crystal  space group  experiment  method  result
BaAgGaF6  P312  -  r²SCAN  K0 56 GPa
ordered Sn0.5Ge0.5S  Pm  -  HSE  calculated energy band gap 0.44 eV
PdAs2O6  P-31m  -  r²SCAN  per-atom electron population of the occupied O(2p) states 4.9; centroid of the occupied O 2p PDOS (E_VBM = 0) -3.77 eV
MoCrRhIr  Pmmm  -  r²SCAN  calculated band gap including spin-orbit coupling 0.00 eV
PaBr4  I41/amd  volume = 30.98 Å³/atom (diffraction)  r²SCAN+rVV10  mean atomic volume 31.2 Å³ per atom
Ge4Sb2Te7  R-3m  -  r²SCAN+rVV10  pressure coefficient of the band gap dE_g/dP -176 meV/GPa; calculated change in band gap per unit volumetric strain 6.85 eV; calculated aV (lowest direct gap) 6.85 eV; bulk modulus B 38.9 GPa
Cs2Rb3KBr6  C2/m  -  r²SCAN+rVV10  calculated direct gap Eg^dir 4.84 eV
K2NaAsCl6  R-3  -  r²SCAN+rVV10  heat of formation -1.69 eV/atom
Na2SrMnCl6  R3  -  r²SCAN+U+rVV10  first-neighbor distance r(Mn–Cl) 2.54 angstrom; first-neighbor distance r(Na–Cl) 2.69 angstrom; first-neighbor distance r(Sr–Cl) 2.83 angstrom
Na2BaVSe4  I-42m  -  r²SCAN+rVV10  electronic DOS at the Fermi energy 0.20 per eV per atom
Hg3VS2F6  C2/m  -  r²SCAN+U+rVV10  spontaneous magnetization 0.057 T
Sr8Si11  Imm2  -  r²SCAN  K0 49 GPa